DFT results

1. tungsten(V) oxytrichloride (WOCl3) in #136: HSE06 computed direct band gap 1.08 eV
2. Li2VO3 in P-1: r²SCAN+U computed direct band gap 1.48 eV
3. Co4Fe5Ge3O16 in #8: r²SCAN+U computed direct band gap 0.94 eV
4. Li4WO5 in #2: PBE computed direct band gap 3.58 eV [measured: band gap 4.12 eV (powder, UV-Vis diffuse reflectance)]
5. Li2NbH7 in #1: r2SCAN computed direct band gap 3.89 eV
6. rhombohedral indium zinc sulfide: r²SCANh computed direct band gap 1.09 eV, density 4.34 g/cm3, energy above the lowest-energy combination of other phases 70 meV/atom [measured: band gap 2.86 eV (300 K, direct, allowed, optical), density 4.38 g/cm³ ((III)a layered polytype)]
7. Li5FeN2 in #71: r2SCAN computed direct band gap 0.15 eV
8. Zn2AuGaTe4 in #112: HSE06 computed direct band gap 0.99 eV
9. Li4SeS2 in #99: HSE06 computed direct band gap 2.18 eV
10. Rb2GeBr6 in #225: HSEsol computed direct band gap 1.79 eV, density 4.21 g/cm3
11. sodium bismuth disulfide (NaBiS2) in #15: r²SCAN+rVV10 computed direct band gap 1.14 eV [measured: NaBiS2 (alloy, Fm-3m): band gap 1.4 eV (nanostructure, optical absorption)]
12. CdB2S6 in #14: PBE computed direct band gap 0.93 eV